{"compound": "TiPbO2", "space_group": "#63", "system": "ISPIN = 1", "method": "r2SCAN+U+rVV10", "V/N [A^3/atom]": 16.6}
{"compound": "Co3Pd5", "space_group": "Cmmm", "method": "r2SCAN", "V/N [A^3/atom]": 13.7}
{"compound": "Fe4MnCaO8", "space_group": "#160", "method": "r2SCAN+U", "V/N [A^3/atom]": 11.7}
{"compound": "LaAl3Te6", "space_group": "P-62m", "method": "r2SCAN+rVV10", "V/N [A^3/atom]": 38.1}
{"compound": "PtGe3", "space_group": "Cmcm", "method": "r2SCAN", "V/N [A^3/atom]": 18.3}
{"compound": "CdSe", "space_group": "#136", "method": "r2SCAN+rVV10", "V/N [A^3/atom]": 29.8, "measured": "CdSe (P63mc): volume = 28.05 Å³/atom (diffraction)"}
{"compound": "CuCoVTiCa", "space_group": "#166", "method": "r2SCAN", "V/N [A^3/atom]": 18.9}
{"compound": "Mo2SnSe5", "space_group": "#14", "method": "r2SCAN+rVV10", "V/N [A^3/atom]": 22.7}
{"compound": "MnLiNa2H6", "space_group": "#225", "method": "r2SCAN", "V/N [A^3/atom]": 9.3}
{"compound": "Ga2S3", "space_group": "#20", "method": "r2SCAN+rVV10", "V/N [A^3/atom]": 21.3, "measured": "Ga2S3 (Cc): volume = 21.34 Å³/atom (294 K, diffraction)"}
{"compound": "NiLa2O5", "space_group": "#15", "method": "r2SCAN", "V/N [A^3/atom]": 13.5}
{"compound": "Ni3CuNaO8", "space_group": "#11", "method": "r2SCAN+U", "V/N [A^3/atom]": 12.5}
{"compound": "ZnMn6O7", "space_group": "R3", "method": "r2SCAN+U", "V/N [A^3/atom]": 13.0}
{"compound": "MoF6·H2O", "space_group": "#8", "method": "r2SCAN+rVV10", "V/N [A^3/atom]": 11.2}
{"compound": "AuIrHf2Ge2", "space_group": "#11", "method": "r2SCAN", "V/N [A^3/atom]": 17.1}
{"compound": "Mn3Ti3Ge2Si", "space_group": "#189", "method": "r2SCAN", "V/N [A^3/atom]": 14.8}